DFT results

PBE run on HfZrTi2N2 (P2_1, No. 4), (010) in-plane biaxial strain of -1.2% finished: volume = 14.0 Å3/atom
rVV10 run on PdFeZn2 (P4/mmm, No. 123) (remark: doubtful: it includes the strain energy of another functional's geometry) finished: formation energy = -0.19 eV/atom
PW91 run on VReSe2S2, sheet, +1% uniaxial strain in its plane, at right angles to a shortest lattice vector finished: calculated energy band gap = 0.98 eV
PBEsol run on GaAlSb2 (Cm, No. 8), +2.4% uniaxial strain parallel to [100] finished: calculated energy band gap = 0.48 eV
rev-vdW-DF2 run on Ag2SnSi (Pmn2_1, No. 31) finished: volume = 20.7 Å3/atom
r2SCAN run on W3Mo (R-3m, No. 166), (0001) in-plane biaxial strain of -1% finished: volume = 15.7 Å3/atom
GW (G₀W₀@PBE) run on Ca2H2ClBr (P4mm, No. 99), -3% biaxial strain in (001), no Poisson relaxation finished: calculated energy band gap = 6.08 eV
WC run on YAl2 (Fd-3m), on the lattice of LuAl2 finished: lowest optical phonon frequency at Γ (imaginary shown as negative) = 171.4 1/cm
PBE run on R-MnO2, (001) in-plane biaxial strain of -3% finished: net spin moment = 0.00 μB/atom
PBE+D3(BJ) run on Ag2Hg (P-6m2, No. 187) finished: volume = 18.7 Å3/atom
PBE run on In5GaN6 (P3m1, No. 156), -1% uniaxial strain parallel to [0001] finished: average transverse strain = 0.271 %
PET-OMAD-S+D3(BJ) (machine-learned potential) run on CdI2-type MgI2 (P-3m1) finished: lowest optical phonon frequency at Γ (imaginary shown as negative) = 68.77 1/cm
revTPSS run on MnS (R-3m, No. 166), (0001) in-plane biaxial strain of +1.6% finished: calculated energy band gap = 0.90 eV
SevenNet-0 (machine-learned potential) run on NbRu2Al (Fm-3m) finished: volume = 14.9 Å3/atom; vs experimental value: volume = 14.43 Å³/atom (diffraction)
PBEsol run on Pb2SnTiO6 (P4/mmm, No. 123) finished: directional harmonic mean hole mass ⟨1/m_h*⟩⁻¹ = 0.489 m_0
HSE06@PBE run on LiNbSe3 (R3c, No. 161) finished: calculated energy band gap = 1.14 eV
PBE run on LaCeBr6 (P-6, No. 174), -1.5% uniaxial strain parallel to [0001] finished: average transverse strain = 0.932 %
PBE run on HfZrO4 (P-4m2, No. 115), (001) in-plane biaxial strain of -0.5% finished: calculated lowest direct band-gap energy E_dir = 4.370 eV
BLYP run on cubic PbTiO3 (Pm-3m, No. 221) (remark: without LO-TO splitting) finished: ω_max(Γ) = 453 1/cm; vs experimental value: PbTiO3 (tetragonal, P4mm): highest zone-centre phonon = 794 cm⁻¹ (single crystal, A1(LO3) mode, Raman)
PBE run on Mn4Rh2C (Fd-3m, No. 227) finished: lattice constant a = 11.17 angstrom
PBE+D3(BJ) run on Zn3S2Se (I-4m2) finished: G_H = 30.74 GPa, isotropic Young's modulus in the Voigt–Reuss–Hill (VRH) scheme = 80.69 GPa, elastic tensor component C11 = 121.9 GPa, elastic tensor component C12 = 34.61 GPa, elastic tensor component C13 = 59.30 GPa
r2SCAN run on ScGaO3 (P6_3/mmc, No. 194), (11-20) in-plane biaxial strain of +2.4% finished: strain-induced change in total energy = 12.21 meV/atom, direction-averaged in-plane stress σ_ip (positive for tension) = 7.381 GPa
PBEsol run on InGaAlSb3 (Imm2, No. 44), +3% shear deformation between [010] and [100] finished: mean nearest-neighbor separation = 2.692 angstrom, minimum distance from Ga to its nearest neighbors = 2.666 angstrom, distance from gallium to the furthest atom in its first coordination sphere = 2.675 angstrom
rev-vdW-DF2 run on CrNbTe4 (P2/m, No. 10) finished: formation energy = -0.26 eV/atom
r2SCAN run on TaHfW2N4 (Cm) finished: ρ = 15.20 g/cc, mean nearest-neighbor separation = 2.197 angstrom, lattice constant a = 10.15 angstrom, b = 5.863 angstrom, unit-cell parameter c = 7.667 angstrom, conventional unit-cell parameter β = 131.4 °
GFN1-xTB (tight binding) run on In2Ga3AlP6 (P3m1, No. 156) finished: lowest optical phonon frequency at Γ (imaginary shown as negative) = 35.81 1/cm
PBE+D3(BJ) run on VBrCl (Cm, No. 8), +1% strain along the [100] axis, no transverse cell relaxation finished: mean nearest-neighbor separation = 2.517 angstrom, minimum distance from Br to its nearest neighbors = 2.588 angstrom, distance from bromine to the furthest atom in its first coordination sphere = 2.596 angstrom
PET-OMat-S (machine-learned potential) run on Cd2HgZnS4 (P3m1), P3m1 order with 30% unlike pairs finished: G_H = 19.09 GPa, isotropic Young's modulus in the Voigt–Reuss–Hill (VRH) scheme = 51.27 GPa, elastic tensor component C11 = 78.82 GPa, elastic tensor component C12 = 43.85 GPa, elastic tensor component C13 = 36.55 GPa, elastic tensor component C33 = 99.53 GPa
PET-MAD-S 1.6 (machine-learned potential) run on CuPt-ordered InAlP2 (R3m, No. 160) finished: incompressibility = 71 GPa
PBEsol run on thortveitite-type Mg2As2O7 finished: ρ = 3.944 g/cc, mean nearest-neighbor separation = 1.766 angstrom, lattice constant a = 6.476 angstrom, b = 8.612 angstrom, unit-cell parameter c = 4.801 angstrom, conventional unit-cell parameter β = 102.5 °; vs experimental value: density = 3.982 g/cm³ (thortveitite type, directly measured density), a = 6.567, b = 8.524, c = 4.739 Å (X-ray diffraction, on the paper's own axes)
SevenNet-l3i5 (machine-learned potential) run on CaSO4 (Pmn2_1, No. 31) finished: G_H = 22.57 GPa, isotropic Young's modulus in the Voigt–Reuss–Hill (VRH) scheme = 56.19 GPa; vs experimental value: CaSO4 (Cmcm): shear modulus = 29.3 GPa (295 K, Voigt-Reuss-Hill average of measured elastic constants); CaSO4 (anhydrite, Cmcm): Young's modulus = 87 GPa
WC run on K5AgSe3 (P-62m) finished: calculated lowest direct band-gap energy E_dir = 1.154 eV